monoclinic TiBa2O4 [P21/c] by r2SCAN+rVV10 → atomic volume 17.5 Å³/atom; vs observed: volume 17.65 Å³/atom (diffraction)
orthorhombic NiCo2Ge2 [Pmma] by r2SCAN meta-GGA → atomic volume 12.3 Å³/atom
tetragonal PtK2Br4 [P4/mmm] by r2SCAN meta-GGA → atomic volume 34.0 Å³/atom
ilmenite NbNaO3 by DFT (PBEsol) → atomic volume 12.8 Å³/atom; vs observed: volume 12.83 Å³/atom (diffraction)
cubic CuIr3 [Pm-3m] by r2SCAN meta-GGA → atomic volume 13.7 Å³/atom
tetragonal Sc4GeSe3 [I4/mmm] by r2SCAN meta-GGA → atomic volume 20.5 Å³/atom
NaRh6As4 [P-6m2] by r2SCAN meta-GGA → atomic volume 15.3 Å³/atom
TlCuZrTe3 [Cmcm] by HSE06 hybrid DFT → atomic volume 28.8 Å³/atom
LuYO2(O2) [P3m1] by HSE06 hybrid DFT → atomic volume 13.2 Å³/atom
tetragonal CdAs2 [I4122] by r2SCAN+rVV10 → atomic volume 24.9 Å³/atom
monoclinic In2MgH2F6 [C2/m], no spin by r2SCAN+rVV10 → atomic volume 12.1 Å³/atom
orthorhombic NbMg2N3 [Cmc21] by r2SCAN meta-GGA → atomic volume 13.2 Å³/atom
rhombohedral Co7Mn2Tb3 [R-3m] by r2SCAN meta-GGA → atomic volume 15.1 Å³/atom
B1 SrS by r2SCAN meta-GGA → atomic volume 27.6 Å³/atom; vs observed: volume 27.27 Å³/atom (diffraction)
LaFeRhSi2 [I-4m2] by r2SCAN meta-GGA → atomic volume 17.2 Å³/atom
orthorhombic ZrSrF6 [Cmme] by r2SCAN meta-GGA → atomic volume 13.8 Å³/atom